Calculated properties

Within rigid-ion Morse (force field), orthorhombic magnesium orthogermanate (Mg2GeO4) (Pbam) is found to have a bulk modulus of 176 GPa. Experiment gives Mg2GeO4 (Pnma) a bulk modulus of 124.6 GPa (powder, synchrotron XRD in a diamond-anvil cell).

orthorhombic As1 Sc1 Se1(0 0 1) surface (Pnma) (thickness t = 9.0 Å) was studied in LDA, where its electron affinity equals 4.74 eV.

rhombohedral Mg1 Pb1 Se2(11-20) surface (R3m) (thickness t = 12.0 Å) was studied in mBEEF, where its ionization potential equals 5.10 eV.

The Nb_Si defect (site 2 of 4) in 8H-silicon carbide (P63mc) (dopant: Nb, 12.5%) was studied in PBEsol, where its calculated widest gap near the Fermi level equals 0.270 eV and its calculated gap between filled and empty levels equals 0.000 eV. When undoped SiC (8H, P63mc) is measured, the band gap is 2.86 eV (indirect, exciton gap).

Within SevenNet-0 (machine-learned potential), monoclinic Cr2 K1 Li2 Na1 Se8 Ti2 (C2/m) is found to have a formation energy of -1.01 eV per atom.

Within HSE06+D3(BJ), Ag substituting for As (6-fold site) in alpha-As2Te3 (C2/m) (1 in 12) (remark: doubtful: it includes the strain energy of another functional's geometry) is found to have a substitution energy of 0.77 eV.

The Cu_Rh defect (next to 4 Ir and 8 Rh) in tetragonal Ir1 Rh6 Zn1 (P4/mmm) (sublattice concentration 1/24) was studied in r2SCAN, where its lattice constant a equals 3.797 Å, its lattice constant c equals 7.590 Å, its mean distance from the doped site to its 12 nearest neighbours equals 2.663 Å and its change in volume per atom equals -0.517 %.

Within r2SCAN, cubic Rh3 W1 (Pm-3m) is found to have a density of states within about 0.2 eV of the Fermi level of 0.680 states/eV per atom and a mean Fermi velocity of 4.067 10⁵ m/s.

Within PBEsol, Mg5S4Te (I4/m) (remark: doubtful) is found to have a mean electron effective mass of 0.31 electron masses.

Li substituting for W in 2H-WTe2 (P63/mmc) (1 in 8) was studied in HSE06, where its calculated gap between filled and empty levels equals 0.000 eV.

hexagonal Al1 B4 Mg1(11-20) surface (P6/mmm) (thickness t = 4.5 Å) was studied in PET-OMat-S (machine-learned potential), where its surface energy equals 2.39 J/m².

The I_S defect (site 3 of 4) in a sheet of Re1 S4 W1 (sublattice concentration 1/24) was studied in HSE06 (remark: doubtful: a missing or small moment may come from starting with too little spin, or none), where its work function equals 5.68 eV.

Within PET-OMat-S (machine-learned potential), tetragonal Al3 Co1(1 0 0) surface (P42/mnm) (thickness t = 9.3 Å) is found to have a surface energy of 1.83 J/m².

Co3IrAl3Ga (Pmmm) was studied in r2SCAN, where its formation energy equals -0.57 eV per atom.

Within r2SCAN, the Pt_Rh defect (4-fold site) in hexagonal Rh6 Si4 Y1 (P-6m2) (sublattice concentration 1/18) is found to have a substitution energy of -0.11 eV.

Within r2SCAN, monoclinic ordered Mg0.5Hg0.5Se (P21/m) is found to have a lattice constant a of 4.045 Å, a lattice constant b of 6.863 Å and a lattice constant c of 7.128 Å.